{"compound": "ZrTiSi2N4O2", "space_group": "#1", "method": "GW (G₀W₀@PBE)", "computed electronic band gap [eV]": 4.6}
{"compound": "Na2HgO2", "system": "(110)-oriented film, with a thickness of about 7 Å", "method": "HSE06", "computed electronic band gap [eV]": 3.4}
{"compound": "InAl2P3", "space_group": "Imm2", "system": "(100) surface, 4.0 Å film", "method": "HSE06@PBE", "computed electronic band gap [eV]": 3.0}
{"compound": "cubic gallium(III) phosphide", "lab value": "band gap 2.34 eV (zinc blende, 10 K)", "method": "r2SCAN", "computed electronic band gap [eV]": 1.9}
{"compound": "NbPSe", "space_group": "#71", "system": "(001) slab, 12.4 Å slab", "method": "LDA", "computed electronic band gap [eV]": 0.0}
{"compound": "lithium metathiogermanate", "space_group": "#9", "method": "HSEsol", "computed electronic band gap [eV]": 3.4}
{"compound": "TiW2", "space_group": "#164", "method": "PBEsol", "computed electronic band gap [eV]": 0.0}
{"compound": "wurtzite GaN", "space_group": "P63mc", "lab value": "band gap 3.4 eV (bulk)", "method": "r2SCAN", "computed electronic band gap [eV]": 2.4}
{"compound": "Hf4CN2", "space_group": "#119", "system": "(100) slab, 11.3 Å slab", "method": "PBE", "computed electronic band gap [eV]": 0.0}
{"compound": "ordered In0.5Al0.5N", "space_group": "#156", "lab value": "In0.5Al0.5N (alloy, wurtzite, P63mc): optical gap 2.56 eV (film, sputtered on sapphire, degenerate n-type 10^20-10^21 cm-3, Burstein-Moss shifted)", "method": "HSE06@PBE", "computed electronic band gap [eV]": 1.7}
{"compound": "AgTlSn2P4", "space_group": "#5", "method": "PBE", "computed electronic band gap [eV]": 0.0}
{"compound": "Li3PSe4", "space_group": "I-42m", "method": "LDA", "computed electronic band gap [eV]": 1.8}
{"compound": "Pd3Au", "space_group": "#225", "method": "MS2", "computed electronic band gap [eV]": 0.0}
{"compound": "ordered Sn0.5Ge0.5", "space_group": "#166", "system": "(0001) slab, 21.2-Å-thick slab passivated with hydrogen", "method": "PBE", "remark": "doubtful: so small a gap may close between the k-points", "computed electronic band gap [eV]": 0.0}
{"compound": "Rb2CaH4", "space_group": "I4/mmm", "method": "PBEsol", "computed electronic band gap [eV]": 3.1}
{"compound": "Sn3PtTe8", "space_group": "#164", "method": "PBE", "computed electronic band gap [eV]": 0.0}